{"compound": "CdZn2O3", "space_group": "#9", "method": "SevenNet-0 (machine-learned potential)", "formation enthalpy [eV atom⁻¹]": -1.3}
{"compound": "Nb6Ag3Hg", "space_group": "#38", "method": "optB88-vdW", "remark": "doubtful: it includes the strain energy of another functional's geometry", "formation enthalpy [eV atom⁻¹]": 0.1}
{"compound": "Ti4Al5", "space_group": "#139", "method": "OFR2", "remark": "doubtful: it includes the strain energy of another functional's geometry", "formation enthalpy [eV atom⁻¹]": -0.4}
{"compound": "IrPd2Te6", "space_group": "#162", "method": "vdW-DF2", "remark": "doubtful: it includes the strain energy of another functional's geometry", "formation enthalpy [eV atom⁻¹]": -0.1}
{"compound": "W3Ag", "space_group": "Immm", "method": "DFT-r2SCAN", "formation enthalpy [eV atom⁻¹]": 0.6}
{"compound": "HCdOF", "space_group": "#31", "method": "DFT-PBEsol", "formation enthalpy [eV atom⁻¹]": -1.5}
{"compound": "YPdAs", "space_group": "#186", "method": "DFT-r2SCAN", "formation enthalpy [eV atom⁻¹]": -1.3}
{"compound": "KTO", "space_group": "#15", "method": "DFT-PBEsol", "formation enthalpy [eV atom⁻¹]": -2.6, "expt.": "KTaO3 (perovskite, Pm-3m): formation enthalpy -1408 kJ/mol (powder, calorimetry)"}